Calculated properties

| Compound | Space group | Case | Theory | Remark | Result | measured |
|---|---|---|---|---|---|---|
| B35 FeGe | - | [11-20] axis strained uniaxially by +1.6% | AM05 | - | density of states within about 0.2 eV of the Fermi level 0.873 states/eV per atom; spin polarisation near the Fermi level -59.64 %; largest spin moment on one atom 1.436 μB | unstrained FeGe (hexagonal, P6/mmm): ordered moment 1.67 μB (for Fe, 4.2 K) |
| Co4RuZr | F-43m | biaxially strained by +1% in the (001) plane | BEEF-vdW | - | density of states within about 0.2 eV of the Fermi level 1.089 states/eV per atom; spin polarisation near the Fermi level -61.69 %; largest spin moment on one atom 1.492 μB | - |
| ordered Mn3Si1.5Ge0.5 | R3m | P = 6 GPa | r2SCAN | - | density of states within about 0.2 eV of the Fermi level 0.582 states/eV per atom; spin polarisation near the Fermi level 14.73 %; largest spin moment on one atom 1.799 μB | - |
| rock-salt TaC | Fm-3m | +0.8% uniaxial strain along [110] | LDA | - | density of states within about 0.2 eV of the Fermi level 0.315 states/eV per atom; mean Fermi velocity 9.483 10⁵ m/s | - |
| Fe3Ir4V | I4/mmm | - | LDA | not the ground state | density of states within about 0.2 eV of the Fermi level 1.146 states/eV per atom; spin polarisation near the Fermi level -21.50 %; largest spin moment on one atom 2.571 μB | - |
| Al4As3InN2 | I-4m2 | - | HSE06 | - | density of states within about 0.2 eV of the Fermi level 0.074 states/eV per atom; shear modulus (Hill average) 46.75 GPa; Young's modulus (Hill average) 121.4 GPa; elastic constant C11 177.9 GPa; elastic constant C12 66.47 GPa; elastic constant C13 79.42 GPa | - |
| Cu4Ni3Ru | Cmm2 | +3.38% shear, axes [010] and [100] | PBEsol | - | density of states within about 0.2 eV of the Fermi level 1.217 states/eV per atom; spin polarisation near the Fermi level -28.31 %; largest spin moment on one atom 0.325 μB; energy relative to the unstrained cell 5.142 meV/atom; shear stress 4.296 GPa | - |
| MnRuV4 | P4/mmm | - | SCAN | - | density of states within about 0.2 eV of the Fermi level 0.573 states/eV per atom | - |
| Cl6KSc2 | P-31m | - | optPBE-vdW | - | density of states within about 0.2 eV of the Fermi level 1.082 states/eV per atom | - |
| TiPtSe4 | P2/m | - | rev-vdW-DF2 | - | density of states within about 0.2 eV of the Fermi level 0.337 states/eV per atom | - |
| AlCdRh4Sc2 | P4/mmm | using the Sc2Rh4TlAl cell parameters | vdW-DF3-opt1 | - | density of states within about 0.2 eV of the Fermi level 0.326 states/eV per atom | - |
| Pb2STe2Zn | I4/mmm | P = 4.5 GPa | MS-PBEl | - | density of states within about 0.2 eV of the Fermi level 0.063 states/eV per atom | - |
| AgCo2Pd | P2_1/m | - | PBEsol | - | density of states within about 0.2 eV of the Fermi level 0.811 states/eV per atom; spin polarisation near the Fermi level -63.28 %; largest spin moment on one atom 1.837 μB | - |
| Sc4RhCo2Hg | R-3m | -2.4% biaxial strain in the (0001) plane | PBEsol | - | density of states within about 0.2 eV of the Fermi level 0.636 states/eV per atom; largest spin moment on one atom 0.000 μB; energy relative to the unstrained cell 10.45 meV/atom; mean in-plane stress, positive in tension -4.209 GPa | - |
| Mo2Ta2W3 | R-3m | biaxially strained by +1% in the (0001) plane | HSE06 | - | density of states within about 0.2 eV of the Fermi level 0.333 states/eV per atom; energy relative to the unstrained cell 3.963 meV/atom; mean in-plane stress, positive in tension 3.838 GPa | - |
| LaCuGa | P63/mmc | - | HSE06 | - | density of states within about 0.2 eV of the Fermi level 0.977 states/eV per atom | - |
| Al3CoSi2Y3 | P-62m | - | LDA | - | density of states within about 0.2 eV of the Fermi level 0.288 states/eV per atom | - |
| GaMnNiPd | I-4m2 | - | SCAN | - | density of states within about 0.2 eV of the Fermi level 0.346 states/eV per atom; mean Fermi velocity 6.136 10⁵ m/s; spin polarisation near the Fermi level 2.68 %; largest spin moment on one atom 3.800 μB | - |
| InSr6Zn | Cmmm | - | optB86b-vdW | - | density of states within about 0.2 eV of the Fermi level 0.881 states/eV per atom | - |
| C3Mo2V2 | R3m | P = 8 GPa | MS-PBEl | - | density of states within about 0.2 eV of the Fermi level 0.556 states/eV per atom | - |
| MgSc3Se | Cmmm | - | LAK | - | density of states within about 0.2 eV of the Fermi level 0.704 states/eV per atom | - |
| PtCu4Ni2 | P-1 | - | HSE06 | - | density of states within about 0.2 eV of the Fermi level 0.371 states/eV per atom | - |
| NbTi2SSe5 | P3m1 | - | LDA | - | density of states within about 0.2 eV of the Fermi level 0.440 states/eV per atom | - |
| Re3Se2Te4 | P-6m2 | using the W3Se2Te4 cell parameters | r²SCAN+rVV10 | - | density of states within about 0.2 eV of the Fermi level 0.957 states/eV per atom | - |
| P2Se | P-3m1 | - | r2SCAN | - | density of states within about 0.2 eV of the Fermi level 0.071 states/eV per atom | - |
| InPd2Pt | P4/mmm | - | HSE06 | - | density of states within about 0.2 eV of the Fermi level 0.443 states/eV per atom; mean Fermi velocity 6.144 10⁵ m/s | - |
| B2Ni2Y | Fddd | [001] axis strained uniaxially by -1% | PBEsol | - | density of states within about 0.2 eV of the Fermi level 0.518 states/eV per atom; energy relative to the unstrained cell 0.338 meV/atom; uniaxial stress, positive in tension -1.116 GPa | - |
| BaIn2Ir | Cmcm | P = 1 GPa | OFR2 | - | density of states within about 0.2 eV of the Fermi level 0.492 states/eV per atom | - |
| AgCd2Mg4Rh | R-3m | - | SCAN+rVV10 | - | density of states within about 0.2 eV of the Fermi level 0.320 states/eV per atom | - |
| NiPt | Pmmn | [001] axis strained uniaxially by -2% | PBEsol | - | density of states within about 0.2 eV of the Fermi level 1.483 states/eV per atom; spin polarisation near the Fermi level -56.06 %; largest spin moment on one atom 0.727 μB; magnetocrystalline anisotropy (positive for an easy axis) 0.585 meV/atom; magnetocrystalline anisotropy per volume (positive for an easy axis) 7.295 MJ/m³; orbital moment of the most magnetic element 0.024 μB | unstrained Ni0.5Pt0.5 (alloy, Fm-3m): ordered moment 0.28 μB (for Ni, magnetic diffuse neutron scattering) |
| BiLa4SbSe2 | P2/m | - | AM05 | - | density of states within about 0.2 eV of the Fermi level 0.465 states/eV per atom | - |
| RuCo2NiAl4 | P4/mmm | -2.4% biaxial strain in the (100) plane | PBEsol | - | density of states within about 0.2 eV of the Fermi level 0.472 states/eV per atom; largest spin moment on one atom 0.000 μB; energy relative to the unstrained cell 13.74 meV/atom; mean in-plane stress, positive in tension -7.657 GPa | - |